First-principles data

We ran PET-OMat-S (machine-learned potential) on ordered HgS0.125Se0.5Te0.375 (P3m1) and found that its single-crystal elastic constant C44 is 11.33 GPa, its Hill-averaged Poisson ratio is 0.347, its v_L (polycrystal) is 2.738 km s⁻¹, its transverse elastic wave velocity in the polycrystal is 1.326 km s⁻¹ and its elastic Debye temperature θ_D is 138.9 K.

We ran PET-OMat-S (machine-learned potential) on Co6HfSiGe5 (P6mm) and found that its single-crystal elastic constant C44 is 77.33 GPa, its Hill-averaged Poisson ratio is 0.267, its v_L (polycrystal) is 5.816 km s⁻¹, its transverse elastic wave velocity in the polycrystal is 3.279 km s⁻¹ and its elastic Debye temperature θ_D is 461.8 K.

We ran DFT-PBEsol on cubic perovskite KPbBr3 and found that its single-crystal elastic constant C44 is 2.82 GPa and its Hill-averaged Poisson ratio is 0.340.

When MoSiC2 (P63mc) is calculated with PET-OMat-S (machine-learned potential), the single-crystal elastic constant C44 is 58.26 GPa.

In experiments on unstrained InAs (F-43m), the Poisson's ratio is 0.282 (isotropic average of measured elastic constants), the longitudinal speed of sound is 4.28 km/s and the transverse speed of sound is 2.35 km/s. In experiments on unstrained InAs (sphalerite, F-43m), the Debye temperature is 262 K (0 K). When InAs (P63mc) (on the lattice of InSb) is calculated with SevenNet-l3i5 (machine-learned potential), the single-crystal elastic constant C44 is 17.30 GPa, the Hill-averaged Poisson ratio is 0.031, the v_L (polycrystal) is 2.965 km s⁻¹, the transverse elastic wave velocity in the polycrystal is 2.062 km s⁻¹ and the elastic Debye temperature θ_D is 201.0 K.

We ran MACE-MPA-0 (machine-learned potential) on CoRuCu (I4mm) and found that its single-crystal elastic constant C44 is 108.9 GPa, its Hill-averaged Poisson ratio is 0.298, its v_L (polycrystal) is 5.439 km s⁻¹, its transverse elastic wave velocity in the polycrystal is 2.916 km s⁻¹ and its elastic Debye temperature θ_D is 420.4 K.

Measurements on InSb (F-43m) find a Poisson's ratio of 0.298 (isotropic average of measured elastic constants), a longitudinal speed of sound of 3.59 km/s (293 K), a transverse speed of sound of 1.91 km/s (293 K) and a Debye temperature of 203 K. Measurements on InSb (sphalerite, F-43m) find a Vickers hardness of 220 kgf/mm² (square pyramid, H50). When wurtzite InSb (P63mc) is calculated with PBE+D3(BJ), the single-crystal elastic constant C44 is 15.44 GPa, the Hill-averaged Poisson ratio is 0.299, the Vickers hardness predicted by an empirical model is 2.886 GPa, the v_L (polycrystal) is 3.469 km s⁻¹, the transverse elastic wave velocity in the polycrystal is 1.858 km s⁻¹ and the elastic Debye temperature θ_D is 188.0 K.

When CGeSi14 (P-42m) is calculated with GFN1-xTB (tight binding), the single-crystal elastic constant C44 is 60.88 GPa, the Hill-averaged Poisson ratio is 0.277, the Vickers hardness predicted by an empirical model is 7.464 GPa, the v_L (polycrystal) is 8.135 km s⁻¹, the transverse elastic wave velocity in the polycrystal is 4.518 km s⁻¹ and the elastic Debye temperature θ_D is 547.6 K.

Experiment gives CuInS2 (I-42d) a Debye temperature of 273 K (T -> 0 K). We ran DFT-PBEsol on CuAu-ordered CuInS2 (P-4m2) (remark: doubtful) and found that its single-crystal elastic constant C44 is 35.01 GPa, its Hill-averaged Poisson ratio is 0.346, its v_L (polycrystal) is 4.761 km s⁻¹, its transverse elastic wave velocity in the polycrystal is 2.310 km s⁻¹ and its elastic Debye temperature θ_D is 281.1 K.

We ran DFT-PBE on ordered CuIn0.5Al0.5Se2 (P-3m1) and found that its single-crystal elastic constant C44 is 2.96 GPa, its Hill-averaged Poisson ratio is 0.383 and its orientationally averaged effective hole mass (harmonic average) is 0.635 m_e.

We ran GFN1-xTB (tight binding) on hexagonal diamond Si and found that its single-crystal elastic constant C44 is 34.59 GPa.

We ran DFT-PBE on ordered In0.5Ga0.25Al0.25Sb (R3m) and found that its single-crystal elastic constant C44 is 20.50 GPa, its Hill-averaged Poisson ratio is 0.267, its Vickers hardness predicted by an empirical model is 3.425 GPa, its v_L (polycrystal) is 3.747 km s⁻¹, its transverse elastic wave velocity in the polycrystal is 2.114 km s⁻¹ and its elastic Debye temperature θ_D is 217.7 K.

When ordered Al0.5In1.5O3 (R3) is calculated with SevenNet-l3i5 (machine-learned potential), the single-crystal elastic constant C44 is 66.67 GPa, the Hill-averaged Poisson ratio is 0.310, the v_L (polycrystal) is 6.323 km s⁻¹, the transverse elastic wave velocity in the polycrystal is 3.319 km s⁻¹ and the elastic Debye temperature θ_D is 483.4 K.

When CdHgZnS3 (P3m1) is calculated with PET-OMat-S (machine-learned potential), the single-crystal elastic constant C44 is 18.03 GPa, the Hill-averaged Poisson ratio is 0.336, the v_L (polycrystal) is 3.905 km s⁻¹, the transverse elastic wave velocity in the polycrystal is 1.942 km s⁻¹ and the elastic Debye temperature θ_D is 223.9 K.

Experiment gives InP (F-43m) a Poisson's ratio of 0.36, a longitudinal speed of sound of 4.99 km/s and a transverse speed of sound of 3.1 km/s. Experiment gives InP (zincblende, F-43m) a Debye temperature of 420 K (273 K, calorimetric). When rocksalt InP (Fm-3m) is calculated with DFT-PBEsol, the single-crystal elastic constant C44 is 29.48 GPa, the Hill-averaged Poisson ratio is 0.294, the v_L (polycrystal) is 4.851 km s⁻¹, the transverse elastic wave velocity in the polycrystal is 2.619 km s⁻¹ and the elastic Debye temperature θ_D is 319.1 K.

When AgCuIn (P3m1) is calculated with MACE-MPA-0 (machine-learned potential), the single-crystal elastic constant C44 is 18.31 GPa, the Hill-averaged Poisson ratio is 0.414, the v_L (polycrystal) is 3.179 km s⁻¹, the transverse elastic wave velocity in the polycrystal is 1.217 km s⁻¹ and the elastic Debye temperature θ_D is 155.8 K.

When Hf3V2N5 (R-3m) is calculated with SevenNet-0 (machine-learned potential), the single-crystal elastic constant C44 is 79.55 GPa, the Hill-averaged Poisson ratio is 0.374, the v_L (polycrystal) is 5.559 km s⁻¹, the transverse elastic wave velocity in the polycrystal is 2.497 km s⁻¹ and the elastic Debye temperature θ_D is 385.1 K.

When YNbC2 (R-3m) is calculated with MACE-MPA-0 (machine-learned potential), the single-crystal elastic constant C44 is 122.3 GPa.

We ran MACE-MPA-0 (machine-learned potential) on Fe6PtNi (P4/mmm) and found that its single-crystal elastic constant C44 is 122.1 GPa.

When CoNi2Cu (P3m1) is calculated with EAM (force field), the single-crystal elastic constant C44 is 52.48 GPa, the Hill-averaged Poisson ratio is 0.302, the v_L (polycrystal) is 5.211 km s⁻¹, the transverse elastic wave velocity in the polycrystal is 2.775 km s⁻¹ and the elastic Debye temperature θ_D is 411.9 K.

When CuIn2PS2 (I-4m2) is calculated with DFT-PBEsol (remark: doubtful), the single-crystal elastic constant C44 is 35.75 GPa, the Hill-averaged Poisson ratio is 0.332, the v_L (polycrystal) is 4.728 km s⁻¹, the transverse elastic wave velocity in the polycrystal is 2.373 km s⁻¹ and the elastic Debye temperature θ_D is 281.5 K.

As measured, Pt (Fm-3m) has a C44 of 76.5 GPa (fcc). We ran DFT-PBE on face-centered cubic Pt and found that its single-crystal elastic constant C44 is 66.54 GPa.

We ran EAM (force field) on PtNi2Cu4 (R3m) and found that its single-crystal elastic constant C44 is 47.54 GPa.

We ran SevenNet-0 (machine-learned potential) on TaMoC2 (P4/mmm) and found that its single-crystal elastic constant C44 is 45.42 GPa, its Hill-averaged Poisson ratio is 0.397, its v_L (polycrystal) is 5.826 km s⁻¹, its transverse elastic wave velocity in the polycrystal is 2.405 km s⁻¹ and its elastic Debye temperature θ_D is 365.2 K.

We ran DFT (r2SCAN) on ordered SnS0.5Se0.5 (P4/mmm) and found that its single-crystal elastic constant C44 is 19.60 GPa.

As measured, ZnS (P63mc) has a C44 of 28.6 GPa and a Poisson's ratio of 0.31 (single crystal). As measured, ZnS (F-43m) has a longitudinal speed of sound of 5.4 km/s (from the elastic moduli and density) and a transverse speed of sound of 2.78 km/s (from the shear modulus and density). As measured, ZnS (zincblende, F-43m) has a Debye temperature of 339 K (calorimetric, low-temperature limit). We ran SevenNet-0 (machine-learned potential) on wurtzite ZnS and found that its single-crystal elastic constant C44 is 26.81 GPa, its Hill-averaged Poisson ratio is 0.309, its v_L (polycrystal) is 5.261 km s⁻¹, its transverse elastic wave velocity in the polycrystal is 2.764 km s⁻¹ and its elastic Debye temperature θ_D is 337.6 K.

When WZ GaAs is calculated with MACE-MPA-0 (machine-learned potential), the single-crystal elastic constant C44 is 25.80 GPa.

We ran MACE-MPA-0 (machine-learned potential) on Ti2RhCu (P4/mmm) and found that its single-crystal elastic constant C44 is 64.21 GPa and its Hill-averaged Poisson ratio is 0.416.

We ran MACE-MPA-0 (machine-learned potential) on TiCo2Cu (P3m1) and found that its single-crystal elastic constant C44 is 52.49 GPa, its Hill-averaged Poisson ratio is 0.324, its v_L (polycrystal) is 5.327 km s⁻¹, its transverse elastic wave velocity in the polycrystal is 2.721 km s⁻¹ and its elastic Debye temperature θ_D is 388.0 K.

We ran MACE-MPA-0 (machine-learned potential) on Hf3V2Al3 (P63/mcm) and found that its single-crystal elastic constant C44 is 44.20 GPa, its Hill-averaged Poisson ratio is 0.352, its v_L (polycrystal) is 4.623 km s⁻¹, its transverse elastic wave velocity in the polycrystal is 2.208 km s⁻¹ and its elastic Debye temperature θ_D is 285.2 K.

We ran PBE+D3(BJ) on B2NP (P-6m2) and found that its single-crystal elastic constant C44 is 8.46 GPa.

When ordered Zn0.5Hg0.5Se0.5Te0.5 (R3m) is calculated with PET-OMat-S (machine-learned potential), the single-crystal elastic constant C44 is 15.59 GPa.